Simulation summary

ZrPtZnIn [Imm2] | HSEsol | mean atomic volume: 17.4 A^3/atom
KIrS2 [R3m] | GGA-PBEsol | mean atomic volume: 19.8 A^3/atom
InGaSeTe [P3m1], -0.5% biaxial strain in the (0001) plane | MACE-MPA-0+D3(BJ) (machine-learned potential) | mean atomic volume: 29.6 A^3/atom
YZn2Ga2 [I4/mmm] | HSE06 | mean atomic volume: 18.3 A^3/atom
Ca2TiGeO6 [Fm-3m] | GGA-PBEsol | mean atomic volume: 10.9 A^3/atom
ZrPd [Cmcm] | r²SCAN | mean atomic volume: 19.0 A^3/atom
Rh3As2 [P-4m2] | PET-MAD-S 1.6 (machine-learned potential) | mean atomic volume: 15.5 A^3/atom
Ba3Ca3Bi2SbH3 [R32], at 4 GPa | GGA-PBEsol | mean atomic volume: 25.3 A^3/atom
TaGe2 [Fddd] | HSE06 | mean atomic volume: 16.1 A^3/atom; vs observed: TaGe2 (P6222): volume 15.79 Å³/atom (diffraction)
BaCdOPo [P6_3mc], +1.5% biaxial strain in the (10-10) plane | r²SCAN | mean atomic volume: 30.2 A^3/atom
MgGaAsO [Pca21] | MACE-MPA-0 (machine-learned potential) | mean atomic volume: 17.4 A^3/atom
Mn2AlB2 MAB phase [Cmmm], +3% biaxial strain in the (001) plane | MACE-MPA-0 (machine-learned potential) | mean atomic volume: 9.4 A^3/atom; vs observed: unstrained Mn2AlB2 (Cmmm): volume 9.35 Å³/atom (diffraction)
ordered Mo1.5W0.5N [Pmm2] | SevenNet-0 (machine-learned potential) | mean atomic volume: 12.3 A^3/atom
Ca2SiO4 [Pbam] | r²SCAN | mean atomic volume: 11.0 A^3/atom; vs observed: Ca2SiO4 (P21/c): volume 12.37 Å³/atom (diffraction)
CaRu2GeAs [I4mm] | HSE06 | mean atomic volume: 17.8 A^3/atom
LaAgTe [P4/nmm] | vdW-DF2 | mean atomic volume: 33.0 A^3/atom
TiRuCoP2 [I-4m2] | PET-OMat-S (machine-learned potential) | mean atomic volume: 13.3 A^3/atom
In2GaAlO6 [P-6m2], at 10 GPa | GGA-PBEsol | mean atomic volume: 10.7 A^3/atom
rhombohedral KNbO3 [R3m], -2% biaxial strain in the (11-20) plane | GGA-PBEsol | mean atomic volume: 12.5 A^3/atom; vs observed: unstrained KNbO3 (P4mm): volume 12.98 Å³/atom (diffraction)
In3NPAs [P3m1], at 2 GPa | SevenNet-0 (machine-learned potential) | mean atomic volume: 22.9 A^3/atom
InAuNiSn [P3m1], +0.75% biaxial strain in the (11-20) plane | r²SCAN | mean atomic volume: 19.6 A^3/atom
Zr2SSe2Te [Cm] | r²SCAN+D3(BJ) | mean atomic volume: 26.7 A^3/atom
BaMgAu2Ga [I-4m2] | GGA-PBEsol | mean atomic volume: 23.3 A^3/atom
LiO [P42/mnm], +0.8% uniaxial strain along [100] | HSE06 | mean atomic volume: 9.7 A^3/atom; vs observed: unstrained LiO (P63/mmc): volume 8.37 Å³/atom (diffraction)